Simulation summary

compound; space group; system; functional; remark; result; measured
orthorhombic AuNi5Sn2; Amm2; -; vdW-DF-cx; -; DOS within ~0.2 eV of EF 0.652 states/eV per atom; -
Cd4SSe2Te; Pmm2; +2% uniaxial strain along [010]; PET-OMAD-S (machine-learned potential); -; "energy relative to the unstrained structure 1.648 meV/atom; uniaxial tensile stress (negative in compression) 0.910 GPa"; -
MnCoGeSi; P21; -; MACE-MPA-0 (machine-learned potential); -; formation energy -0.32 eV per atom; -
hexagonal tungsten disulphide; P63/mmc; -; GLLB-SC; -; average electron effective mass 0.52 m_0; -
tetragonal Co2HfSi; P4/mmm; uniaxial [110] strain of +1%, laterally clamped; rev-vdW-DF2; -; DOS within ~0.2 eV of EF 0.708 states/eV per atom; -
orthorhombic Co4HfNbSi4; Cmmm; -; RPBE; -; volume per atom 13.4 Å³ per atom; -
trigonal Co3Cu; P-3m1; +0.75% biaxial strain parallel to (11-20); PET-OMat-S (machine-learned potential); -; "energy relative to the unstrained structure 1.169 meV/atom; mean in-plane normal stress in the tension-positive convention 2.260 GPa"; -
tetragonal sodium tantalum oxide; P4/mbm; at 8 gigapascals; WC; doubtful: it includes the strain energy of another functional's geometry; H − H(Pm-3m) -34.01 meV/atom; -
orthorhombic MnPd2Pt2Ru3; Pmmm; -; DFT-PBEsol; not the ground state; formation energy 0.01 eV per atom; -
antifluorite K2Se; Fm-3m; +3% biaxial strain in the (001) plane; DFT-PBEsol; -; "energy relative to the unstrained structure 6.687 meV/atom; mean in-plane normal stress in the tension-positive convention 0.968 GPa"; -
monoclinic Al2GaInO6; Cm; +1.5% biaxial strain parallel to (010); HSE06@PBE; -; calculated smallest valence-to-conduction band gap at the same k-point 4.494 eV; -
wurtzite gallium(III) phosphide; -; -; PBE0@PBE; -; calculated band gap Eg 2.70 eV; GaP (wurtzite, P63mc): band gap = 2.13 eV (nanostructure, 4 K)